First-principles data

Q: What does AM05 give for tetragonal V5Ge3 [I4/mcm, #140]?
A: The a-axis length is 9.458 Å and the cell length c is 4.772 Å.
When it is measured, a = 9.55, c = 4.83 Å (W5Si3 type).

Q: What does vdW-DF-cx give for rock salt TiC [Fm-3m, #225]?
A: The a-axis length is 4.305 Å.
In the lab, it shows a = 4.319 Å (NaCl type).

Task: estimate the vdW-DF3-opt2 result for PrLuSe3 [Cmcm].
Answer: a-axis length 4.018 Å, lattice constant b 13.001 Å and cell length c 9.923 Å
Measurements on it find a = 4.005, b = 12.996, c = 9.865 Å (193 K, diffraction, on the paper's own axes).

Q: What does BLYP give for frohbergite (FeTe2)?
A: The a-axis length is 5.410 Å, the lattice constant b is 6.425 Å and the cell length c is 3.989 Å.
When FeTe2 (Pnnm) is measured, a = 5.26 Å (ε, oP6, on the paper's own axes).

Q: What does vdW-DF3-opt2 give for rhombohedral Ni3TeO6 [R3, #146]?
A: The a-axis length is 5.111 Å and the cell length c is 13.803 Å.
Experiment gives it a = 5.106, c = 13.762 Å (295 K, X-ray powder diffraction).

Q: What does DFT-PBE give for orthorhombic Ag2SO4 [Fddd]?
A: The a-axis length is 5.687 Å, the lattice constant b is 11.837 Å and the cell length c is 12.264 Å.
Experimentally, Ag2SO4 (Fddd) has a = 5.82 Å (oF56, on the paper's own axes).

Q: What does revTPSS give for β-ThSi2?
A: The a-axis length is 4.094 Å and the cell length c is 4.128 Å.
Measurements on ThSi2 (P6/mmm) find a = 4.136, c = 4.126 Å (hexagonal).

Q: What does vdW-DF2 give for Re2O7 [P212121]?
A: The a-axis length is 5.622 Å, the lattice constant b is 12.916 Å and the cell length c is 15.470 Å.
Measurements on it find a = 5.448, b = 12.508, c = 15.196 Å (diffraction, on the paper's own axes).

Q: What does BLYP give for chalcopyrite CuInSe2?
A: The a-axis length is 6.000 Å and the cell length c is 12.070 Å.
Experimentally, it has a = 5.789, c = 11.612 Å (chalcopyrite, 298 K).

Q: What does vdW-DF3-opt2 give for tetragonal SrCu2O2 [I41/amd, #141]?
A: The a-axis length is 5.450 Å and the cell length c is 9.834 Å.
Experiment gives it a = 5.469, c = 9.826 Å (powder).

Task: estimate the DFT-PBEsol result for orthorhombic YF3 [Pnma, #62].
Answer: a-axis length 6.355 Å, lattice constant b 6.833 Å and cell length c 4.349 Å
Experiment gives it a = 6.354, b = 6.854, c = 4.395 Å (diffraction, on the paper's own axes).

Q: What does DFT-HSE06 give for trigonal SrGe2 [P-3m1, #164]?
A: The a-axis length is 4.116 Å and the cell length c is 5.202 Å.
In experiments on it, a = 4.104, c = 5.165 Å (experimental value quoted from Evers et al.).

Task: estimate the r2SCAN0 result for HoAu2 [I4/mmm].
Answer: a-axis length 3.686 Å and cell length c 8.944 Å
In the lab, it shows a = 3.675 Å (C11 type).

Task: estimate the B3LYP result for rhombohedral CsIO3 [R3m, #160].
Answer: a-axis length 6.783 Å and cell length c 8.507 Å
In the lab, CsIO3 (R3m) shows a = 6.605 Å.

Q: What does DFT-HSE06 give for argyrodite Ag8GeS6?
A: The a-axis length is 15.257 Å, the lattice constant b is 7.578 Å and the cell length c is 10.705 Å.
As measured, it has a = 15.147, b = 7.47, c = 10.585 Å (298 K, powder XRD, on the paper's own axes).

Q: What does SCAN give for AlB2-type CrB2 [P6/mmm]?
A: The a-axis length is 2.954 Å and the cell length c is 3.081 Å.
In experiments on it, a = 2.969 Å (hexagonal).

Task: estimate the HSEsol result for orthorhombic Cs4Ge(P2Se6)2 [Pca21, #29].
Answer: a-axis length 14.794 Å, lattice constant b 7.570 Å and cell length c 24.644 Å
Experimentally, it has a = 14.327, b = 7.62, c = 24.63 Å (293 K, diffraction, on the paper's own axes).

Task: estimate the SCAN result for cubic CdTe.
Answer: a-axis length 6.531 Å
Experimentally, it has a = 6.481 Å (cubic).

Task: estimate the vdW-DF3-opt2 result for AgInTe2 [I-42d].
Answer: a-axis length 6.494 Å and cell length c 12.870 Å
Experiment gives AgInTe2 (I-42d) a = 6.43, c = 12.64 Å (chalcopyrite, polycrystal, X-ray powder diffraction).

Task: estimate the PBE+D3 result for LuRh2 Laves phase.
Answer: a-axis length 7.396 Å
Measurements on it find a = 7.355 Å (diffraction).

Task: estimate the DFT-r2SCAN result for pyrochlore Nd2Zr2O7.
Answer: a-axis length 10.706 Å
Experimentally, Nd2Zr2O7 (Fd-3m) has a = 10.678 Å (pyrochlore).

Q: What does rev-vdW-DF2 give for MoPt2-type VPt2?
A: The a-axis length is 2.731 Å, the lattice constant b is 3.798 Å and the cell length c is 8.377 Å.
Measurements on it find a = 2.724 Å (X-ray powder diffraction, on the paper's own axes).

Q: What does r2SCAN0 give for tetragonal Zn3P2S8 [P-4n2, #118]?
A: The a-axis length is 7.842 Å and the cell length c is 9.070 Å.
Experimentally, Zn3P2S8 (P-4n2) has a = 7.823, c = 9.053 Å (diffraction).

Task: estimate the DFT-r2SCAN result for tetragonal CsPb2Br5.
Answer: a-axis length 8.527 Å and cell length c 15.536 Å
As measured, it has a = 8.493, c = 15.179 Å (layered tetragonal, single crystal, 300 K, single-crystal XRD).

Q: What does B3LYP give for B20 PdGa?
A: The a-axis length is 5.019 Å.
When it is measured, a = 4.89 Å (FeSi type).

Task: estimate the HSE06+D3 result for cubic GaV4S8.
Answer: a-axis length 9.650 Å
Experimentally, it has a = 9.665 Å (295 K, synchrotron powder X-ray diffraction).

Q: What does r2SCAN0 give for Pt2Al3 [P-3m1]?
A: The a-axis length is 4.204 Å and the cell length c is 5.130 Å.
In the lab, it shows a = 4.209 Å (hexagonal).

Q: What does HSEsol give for rock-salt LaSb [Fm-3m]?
A: The a-axis length is 6.473 Å.
Experimentally, it has a = 6.48 Å (NaCl type (B1)).

Task: estimate the vdW-DF2 result for half-Heusler ZrCoSb.
Answer: a-axis length 6.253 Å
Measurements on it find a = 6.068 Å (MgAgAs type (half-Heusler)).

Q: What does r2SCAN+D4 give for rhombohedral Ca2N [R-3m, #166]?
A: The a-axis length is 3.583 Å and the cell length c is 19.234 Å.
Measurements on Ca2N (R-3m) find a = 3.638 Å (anti-CdCl2 type).

Task: estimate the DFT (LDA) result for rock-salt SrS [Fm-3m].
Answer: a-axis length 5.904 Å
In the lab, it shows a = 6.02 Å (cubic).

Q: What does DFT-PBEsol give for NbSbO4 [Pna21]?
A: The a-axis length is 5.549 Å, the lattice constant b is 4.922 Å and the cell length c is 11.813 Å.
When it is measured, a = 5.557, b = 4.932, c = 11.795 Å (diffraction, on the paper's own axes).